Computed values

Q: What does LDA give for tetragonal KCsSe in #131?
A: The theoretical Eg (direct) is 1.523 eV.

Task: estimate the HSE06 result for monoclinic ScSbO4 in #14.
Answer: theoretical Eg (direct) 4.086 eV

Q: What does SCAN+rVV10 give for Li2TlGaTe4 in I-4?
A: The theoretical Eg (direct) is 1.325 eV.

Q: What does evGW@r2SCAN give for orthorhombic Al3InPAs3 in #25 (at p = 2 GPa)?
A: The theoretical Eg (direct) is 2.187 eV.

Task: estimate the GGA-PBEsol result for trigonal Cu2InLaO4 in #164.
Answer: theoretical Eg (direct) 0.549 eV

Task: estimate the HSE06 result for monoclinic Tl2RbKO2 in #8 (under biaxial strain of -2.4% in the (010) plane, other dimensions fixed).
Answer: theoretical Eg (direct) 2.630 eV

Q: What does HSE06 give for CsAcOSe in R3m?
A: The theoretical Eg (direct) is 2.675 eV.

Q: What does AM05 give for BaZrO3 in Imma?
A: The theoretical Eg (direct) is 3.068 eV.
In the lab, BaZrO3 (cubic perovskite, Pm-3m) shows a smallest direct gap of 4.86 eV (UV-visible transmittance).

Task: estimate the GGA-PBEsol result for Ga3Al2N4P in Cm (+2% biaxial strain in the (010) plane, other dimensions held) (remark: doubtful: the gap is so narrow that the bands may be crossed or inverted).
Answer: theoretical Eg (direct) 0.165 eV

Task: estimate the HSE03 result for rhombohedral Al6InP7 in #160.
Answer: theoretical Eg (direct) 2.647 eV

Q: What does HSE06 give for tetragonal GaInRbCsO4 in #82?
A: The theoretical Eg (direct) is 3.960 eV.

Q: What does DD-RSH-CAM give for tetragonal AlInMgSe4 in #82 (+1.5% (110) biaxial strain)?
A: The theoretical Eg (direct) is 3.275 eV.

Task: estimate the HSE06 result for monoclinic La3NOS2 in #12 (+1.5% [100]/[010] shear strain).
Answer: theoretical Eg (direct) 2.928 eV

Task: estimate the HSE06 result for rhombohedral HgMg2O3 in #166.
Answer: theoretical Eg (direct) 3.370 eV and hole effective mass (harmonic mean over directions) 1.117 m₀

Task: estimate the r2SCAN+D3(BJ) result for monoclinic PtS2Cl2 in #12 ([010] axis strained by +2.4%, remaining dimensions unchanged).
Answer: theoretical Eg (direct) 0.827 eV

Q: What does r2SCAN+D3(BJ) give for monoclinic RhBa4AsBrCl in #10?
A: The theoretical Eg (direct) is 1.248 eV.

Q: What does PBE0 give for trigonal CaSrNBr in #164 (in the SrCaNI lattice)?
A: The theoretical Eg (direct) is 3.415 eV.

Task: estimate the HSE06 result for monoclinic SrGe2Cl6 in #12.
Answer: theoretical Eg (direct) 3.990 eV

Task: estimate the HSE06 result for 9R perovskite barium metasilicate ([1-100] axis strained by -4.5%, remaining dimensions unchanged).
Answer: theoretical Eg (direct) 6.105 eV

Task: estimate the r2SCAN+D3(BJ)-ATM+SOC result for tetragonal GaInCu2Te4 in #121 (+1% (001) biaxial strain) (remark: doubtful: the gap is so narrow that the bands may be crossed or inverted).
Answer: theoretical Eg (direct) 0.102 eV
When GaInCu2Te4 (alloy, I-42d) is measured, the band gap is 1.27 eV (film, optical absorption).

Q: What does HSE06 give for tetragonal Cd4S3Se in #139 (uniaxial strain ε = +1% along [100])?
A: The theoretical Eg (direct) is 1.677 eV, the E_strain is 0.612 meV/atom and the applied uniaxial stress (σ > 0 for tension) is 0.924 GPa.

Task: estimate the HSE06 result for trigonal Cd2CaP2 in #164.
Answer: theoretical Eg (direct) 1.516 eV
Experimentally, Cd2CaP2 (P-3m1) has a band gap of 1.58 eV (powder, photoluminescence).

Task: estimate the r2SCAN+D4 result for alpha-CF4 in C2/c.
Answer: theoretical Eg (direct) 10.55 eV

Q: What does RS-DDH give for cubic gallium mononitride (-3% (110) biaxial strain)?
A: The theoretical Eg (direct) is 3.227 eV.
In the lab, unstrained GaN (zincblende, F-43m) shows a band gap of 3.3 eV (0 K, direct).

Q: What does rev-vdW-DF2 give for RuAl2 in Fddd (-0.5% biaxial strain in the (100) plane)?
A: The theoretical Eg (direct) is 1.202 eV.

Task: estimate the PBEsol0+SOC result for tetragonal InScAg2S4 in #82 (+3.6% [001]/[100] shear strain).
Answer: theoretical Eg (direct) 3.240 eV

Q: What does TPSSh give for Sc2In3N5 in Imm2?
A: The theoretical Eg (direct) is 1.554 eV.

Task: estimate the DD-RSH-CAM result for rhombohedral Zn3CaSeTe3 in #160 (at p = 4 GPa).
Answer: theoretical Eg (direct) 3.050 eV

Task: estimate the GW (G₀W₀@HSE06) result for rhombohedral Al2ZnGeO6 in #146 (in the ZnAl2SnO6 lattice).
Answer: theoretical Eg (direct) 6.071 eV

Task: estimate the HSE06 result for monoclinic Ti4HfS10 in #12.
Answer: theoretical Eg (direct) 0.955 eV

Q: What does DD-r2SCANH+SOC give for monoclinic CaSbO2Cl in #11 (under biaxial strain of +2% in the (001) plane, other dimensions fixed)?
A: The theoretical Eg (direct) is 6.042 eV.

Q: What does r2SCAN+D3(BJ) give for Ba2ZnO3 in Immm?
A: The theoretical Eg (direct) is 2.707 eV.